DFT results

Compound  Symmetry  System  Method  Remark  Result  experiment
orthorhombic Fe13Ga3  Amm2  -  r2SCAN  -  B0 155 GPa  -
Ca6HfO8  Fm-3m  -  HSE06  -  lattice thermal conductivity along the a axis at 600 K from the Boltzmann transport equation with HSE06 3.43 W m-1 K-1; κL along b at 600 K (BTE, HSE06) 3.43 W m-1 K-1; κL along c at 600 K (HSE06, phonon BTE) 3.43 W m-1 K-1; Λ at κ_cum/κL = 0.5 (HSE06 phonon BTE, 600 K) 21.2 nm; directionally averaged lattice thermal conductivity κL of the isotopically pure crystal at 600 K from the HSE06 phonon BTE 3.44 W m-1 K-1; HSE06-BTE ratio of four-phonon to total scattering for heat-conducting modes at T = 600 K 8.2 %  -
trigonal ordered HgSe0.75S0.25  P3_221  -  HSE06  -  calculated smallest valence-to-conduction band separation at the same k-point 1.65 eV  -
ilmenite-type ZnSnO3  -  -  r2SCAN  -  mean atomic volume 11 Å³ per atom  -
cubic Ca6ZrO8  Fm-3m  -  HSE06  -  mean atomic volume 14 Å³ per atom  -
MgZn2Te3  Cc  -  derived from AMSET without the carriers' screening of phonons (r2SCAN's bands fitted to HSE06's, with spin-orbit coupling), and from the phonons' Boltzmann equation (r2SCAN+rVV10)  -  peak p-type ZT at 900 K with the lattice thermal conductivity scaled from 300 K 0.37  -
cubic Zn4B6O13  I-43m  -  HSE06  -  calculated VBM–CBM gap 5.5 eV  band gap = 5.8 eV
bcc As  -  -  r2SCAN  -  mean atomic volume 19 Å³ per atom  As (R-3m): volume = 21.53 Å³/atom (diffraction)
ThSn2O6  C2/m  -  r2SCAN  -  E_f -2.6 eV per atom  -
rhombohedral Ba3Ta2O8  R-3m  gap: HSE06, wavelength: 420, thickness: 500  an independent-particle absorption spectrum (r2SCAN, shifted to HSE06's gap)  -  calculated optical absorption edge minus bandgap 0.27 eV; n(420 nm) 1.94; birefringence value (Δn) at λ = 420 nm 0.021  -
rhombohedral Ag3SnTe3  R-3  -  HSE06  -  magnetization M 0.0 μB/atom  -
rhombohedral TiVC2  R-3m  -  r2SCAN, from the optical spectrum  -  intraband plasma frequency 4.85 eV  -
orthorhombic BaNiN  Pnma  -  r2SCAN  -  E_f -0.6 eV per atom  -
monoclinic MgCd2Se3  Cc  -  at 0 K, r2SCAN  -  largest clamped electro-optic coefficient 3.69 pm/V; largest clamped electro-optic figure of merit n³r/ε with ε along the field 5.53 pm/V; maximum clamped electro-optic figure of merit n³r 48.2 pm/V  -
tetragonal RbCaAs  P4/nmm  -  strained cells' stresses (r2SCAN+rVV10)  -  longitudinal elastic constant supplied to AMSET 40 GPa  -
cubic Na3TeF  Pm-3m  -  r2SCAN+rVV10  -  density ρ 3.58 g/cc; energy above the lowest-energy combination of other phases -13 meV/atom; cohesive energy Ec 3.23 eV per atom  -
NiSnBr6  P-31c  -  r2SCAN+rVV10  -  magnetization M 0.0 μB/atom  -
palmierite-type Ba3V2O8  -  -  strained cells' levels (r2SCAN, without spin-orbit coupling)  -  electron deformation potential 0.7 eV  -
AgIn5Se8  P-42m  (001) surface  r2SCAN  -  ionisation energy 5.7 eV  -
trigonal CdCrIO6  P312  -  r2SCAN+U  -  largest atomic magnetic moment 2.39 Bohr magnetons; magnetization 0.00 T; energy of the lowest non-ferromagnetic order relative to the ferromagnetic state -9 meV per magnetic atom  -
trigonal Ca2In2S5  P-3m1  -  HSE06+D3  -  directionally averaged lattice thermal conductivity κL of the isotopically pure crystal at room temperature from the HSE06 phonon BTE 8.19 W m-1 K-1  -
tetragonal CuCd2GaS4  I-4  -  HSE06  -  calculated VBM–CBM gap 1.8 eV  -
monoclinic ZnBe2Te3  Cc  -  r2SCAN  -  mean atomic volume 24 Å³ per atom  -
Bi3NbO8  Pc  -  HSE06  -  calculated smallest valence-to-conduction band separation at the same k-point 2.54 eV; calculated energy gap including spin-orbit interaction 2.23 eV  -
cubic Pd2TiIn  Fm-3m  -  r2SCAN  -  mean atomic volume 16 Å³ per atom  -
tetragonal BeCdSi2P4  I-4  -  r2SCAN+rVV10  -  density ρ 3.34 g/cc; energy above the lowest-energy combination of other phases 46 meV/atom; cohesive energy Ec 3.95 eV per atom  -
ErZn3P3  P63/mmc  -  HSE06  4f levels left out  calculated smallest valence-to-conduction band separation at the same k-point 2.02 eV; calculated energy gap including spin-orbit interaction 0.81 eV  -
CuAu-ordered InAlAs2  P-4m2  -  AMSET without the carriers' screening of phonons (r2SCAN's bands fitted to HSE06's, with spin-orbit coupling)  -  μe (n = 10¹⁹ cm⁻³, 600 K, AMSET) 348 cm² V⁻¹ s⁻¹  -
Zr3AlO  Pm-3m  (211) surface  r2SCAN  -  surface energy per unit area 1.5 J/m^2  -
α-BiFeO3  -  -  HSE06  -  birefringence at 193 nm from the HSE06 band structure 0.037; 193 nm refractive index calculated with the HSE06 hybrid functional 2.38  -
tetragonal Ti2Ta5  I4/mmm  -  r2SCAN  -  elastic shear modulus 50 GPa; elastic modulus 137 GPa  -
Cu2Ti3O8  C2/m  -  r2SCAN+U  -  frequency of the lowest-lying optic mode at the zone centre 95 cm⁻¹  -